DFT results

| compound | symmetry | case | theory | result | measured |
|---|---|---|---|---|---|
| orthorhombic Co₂Pt₄Ge₃ | Amm2 | - | DFT-PBE | cell parameter a 3.676 Å; b lattice parameter 10.91 Å; c-axis lattice parameter 6.553 Å; mass per unit volume 14.10 g/cm³; average nearest-neighbor distance ⟨d_NN⟩ 2.439 Å; shortest Ge–neighbor distance in the first coordination shell 2.376 Å | - |
| monoclinic HfGeTi₂O₈ | P2 | +2.4% equibiaxial strain in (001) | DFT-r2SCAN | cell parameter a 5.498 Å; b lattice parameter 5.503 Å; c-axis lattice parameter 5.506 Å; mass per unit volume 5.453 g/cm³; average nearest-neighbor distance ⟨d_NN⟩ 1.938 Å; shortest Ge–neighbor distance in the first coordination shell 1.879 Å | - |
| trigonal SnIn₂Ag₃Au₃ | P3m1 | - | DFT-PBE | cell parameter a 4.675 Å; c-axis lattice parameter 11.09 Å; mass per unit volume 9.994 g/cm³; average nearest-neighbor distance ⟨d_NN⟩ 2.767 Å | - |
| rhombohedral GaIn₃O₆ | R3 | - | DFT-PBEsol | cell parameter a 5.379 Å; c-axis lattice parameter 14.19 Å; mass per unit volume 7.146 g/cm³; average nearest-neighbor distance ⟨d_NN⟩ 2.047 Å; shortest O–neighbor distance in the first coordination shell 1.972 Å; maximum distance from O to its first-shell neighbors 2.271 Å | - |
| rhombohedral AlInSc₂O₆ | R3 | -1% equibiaxial strain in (0001) | DFT-PBE | cell parameter a 5.215 Å; c-axis lattice parameter 14.29 Å; mass per unit volume 4.851 g/cm³; average nearest-neighbor distance ⟨d_NN⟩ 1.986 Å; shortest Al–neighbor distance in the first coordination shell 1.907 Å; maximum distance from Al to its first-shell neighbors 1.997 Å | - |
| orthorhombic Ga₄P₂AsSb | Amm2 | -3% strain applied along the [100] axis | DFT-r2SCAN | cell parameter a 3.891 Å; b lattice parameter 8.033 Å; c-axis lattice parameter 11.51 Å; mass per unit volume 4.963 g/cm³; average nearest-neighbor distance ⟨d_NN⟩ 2.410 Å; shortest Sb–neighbor distance in the first coordination shell 2.539 Å | - |
| rhombohedral In₅PAsSb₃ | R3m | - | DFT-PBEsol | cell parameter a 4.460 Å; c-axis lattice parameter 54.73 Å; mass per unit volume 5.522 g/cm³; average nearest-neighbor distance ⟨d_NN⟩ 2.684 Å | - |
| Tb3NiSi2 | Pnma | - | DFT-PBE | cell parameter a 11.33 Å; b lattice parameter 4.129 Å; c-axis lattice parameter 11.31 Å | a = 11.308, b = 4.131, c = 11.225 Å (polycrystal, 298 K, powder X-ray diffraction, on the paper's own axes) |
| hexagonal Ga₂InN₃ | P6₃mc | +2% strain applied along the [112̄0] axis | DFT-r2SCAN | cell parameter a 3.303 Å; c-axis lattice parameter 16.19 Å; mass per unit volume 6.349 g/cm³; average nearest-neighbor distance ⟨d_NN⟩ 1.976 Å; shortest Ga–neighbor distance in the first coordination shell 1.929 Å; maximum distance from Ga to its first-shell neighbors 2.017 Å | - |
| orthorhombic Cu₂CsI₃ | Cmcm | +0.75% equibiaxial strain in (010) | DFT-r2SCAN | cell parameter a 11.51 Å; b lattice parameter 13.76 Å; c-axis lattice parameter 5.553 Å; mass per unit volume 4.840 g/cm³; average nearest-neighbor distance ⟨d_NN⟩ 2.831 Å; shortest Cs–neighbor distance in the first coordination shell 3.881 Å | Cu2CsI3 (Cmcm): a = 10.505, b = 13.147, c = 6.072 Å (diffraction, on the paper's own axes); unstrained Cu2CsI3 (Cmcm): density 5.01 g/cm³ (single crystal) |
| trigonal CaAs₂O₆ | P3̄1m | - | DFT-PBE | cell parameter a 4.919 Å; c-axis lattice parameter 5.156 Å; mass per unit volume 4.393 g/cm³; average nearest-neighbor distance ⟨d_NN⟩ 1.927 Å | a = 4.82, c = 5.07 Å |
| hexagonal Ni₃Pd₃GeSi₂ | P6̄ | -1% equibiaxial strain in (0001) | DFT-PBEsol | cell parameter a 6.088 Å; c-axis lattice parameter 3.519 Å; mass per unit volume 9.175 g/cm³; average nearest-neighbor distance ⟨d_NN⟩ 2.361 Å; shortest Ni–neighbor distance in the first coordination shell 2.322 Å; maximum distance from Ni to its first-shell neighbors 2.334 Å | - |
| monoclinic Nb₃Ta₃C₂N₄ | Cm | pressurized to 5 GPa | DFT-PBEsol | cell parameter a 12.04 Å; b lattice parameter 2.982 Å; c-axis lattice parameter 7.482 Å; mass per unit volume 11.95 g/cm³; average nearest-neighbor distance ⟨d_NN⟩ 2.176 Å; shortest Nb–neighbor distance in the first coordination shell 2.161 Å | - |
| wurtzite BeO | P63mc | +1.6% uniaxial strain along [0001] | DFT-PBEsol | cell parameter a 2.690 Å; c-axis lattice parameter 4.448 Å; mass per unit volume 2.981 g/cm³; average nearest-neighbor distance ⟨d_NN⟩ 1.648 Å; shortest O–neighbor distance in the first coordination shell 1.648 Å; maximum distance from O to its first-shell neighbors 1.673 Å | unstrained BeO (bromellite, wurtzite type, P63mc): a = 2.69, c = 4.34 Å; unstrained BeO (wurtzite, P63mc): density 3.03 g/cm³ |
| Fe2Si5 | P4/mmm | - | DFT-PBE | cell parameter a 2.683 Å; c-axis lattice parameter 25.70 Å; mass per unit volume 4.524 g/cm³; average nearest-neighbor distance ⟨d_NN⟩ 2.358 Å | - |
| MnCoSb4 | P2/m | -1% uniaxial strain along [100] | DFT-PBEsol | cell parameter a 5.625 Å; b lattice parameter 3.324 Å; c-axis lattice parameter 6.482 Å; mass per unit volume 8.233 g/cm³; average nearest-neighbor distance ⟨d_NN⟩ 2.530 Å; shortest Mn–neighbor distance in the first coordination shell 2.581 Å | - |
| trigonal MoZrN₂ | P3̄m1 | -1% strain applied along the [11̄00] axis | DFT-PBE | cell parameter a 2.952 Å; c-axis lattice parameter 5.858 Å; mass per unit volume 8.031 g/cm³; average nearest-neighbor distance ⟨d_NN⟩ 2.225 Å; shortest Zr–neighbor distance in the first coordination shell 2.300 Å; maximum distance from Zr to its first-shell neighbors 2.304 Å | - |
| monoclinic NbTaSi₄ | P2 | - | DFT-r2SCAN | cell parameter a 4.789 Å; b lattice parameter 8.291 Å; c-axis lattice parameter 6.565 Å; mass per unit volume 7.380 g/cm³; average nearest-neighbor distance ⟨d_NN⟩ 2.569 Å; cell angle beta (conventional cell) 90.00 degrees | - |
| monoclinic MoZrSi₄ | P2 | +0.8% equibiaxial strain in (010) | DFT-r2SCAN | cell parameter a 4.855 Å; b lattice parameter 6.604 Å; c-axis lattice parameter 8.448 Å; mass per unit volume 5.510 g/cm³; average nearest-neighbor distance ⟨d_NN⟩ 2.565 Å; shortest Zr–neighbor distance in the first coordination shell 2.637 Å | - |
| 2H-SiC | P6₃mc | - | DFT-PBE | cell parameter a 3.091 Å; c-axis lattice parameter 5.072 Å; mass per unit volume 3.174 g/cm³; average nearest-neighbor distance ⟨d_NN⟩ 1.892 Å; shortest Si–neighbor distance in the first coordination shell 1.892 Å; maximum distance from Si to its first-shell neighbors 1.906 Å | a = 3.081, c = 5.039 Å (α, wurtzite), density 3.2 g/cm³ (2H wurtzite, single crystal, X-ray density, X-ray diffraction) |
| Hf6Co7Ga8Al8 | Fm-3m | - | DFT-PBE | cell parameter a 12.00 Å | - |
| orthorhombic Pb₆S₅Se | Amm2 | pressurized to 1 GPa | DFT-PBEsol | cell parameter a 12.77 Å; b lattice parameter 4.089 Å; c-axis lattice parameter 11.47 Å; mass per unit volume 8.225 g/cm³; average nearest-neighbor distance ⟨d_NN⟩ 2.709 Å; average distance from the Pb site to its 5 nearest neighbors 2.906 Å | - |
| trigonal Sc₂Ge₂Te₅ | P3̄m1 | - | rev-vdW-DF2 | cell parameter a 4.169 Å; c-axis lattice parameter 17.06 Å; mass per unit volume 5.647 g/cm³; average nearest-neighbor distance ⟨d_NN⟩ 2.915 Å; shortest Sc–neighbor distance in the first coordination shell 2.843 Å; maximum distance from Sc to its first-shell neighbors 3.065 Å | - |
| tetragonal TaO₂F | P4₂/mmc | -1.5% equibiaxial strain in (001) | DFT-PBE | cell parameter a 3.918 Å; c-axis lattice parameter 7.780 Å; mass per unit volume 6.450 g/cm³; average nearest-neighbor distance ⟨d_NN⟩ 1.952 Å; shortest O–neighbor distance in the first coordination shell 1.945 Å; maximum distance from O to its first-shell neighbors 1.959 Å | - |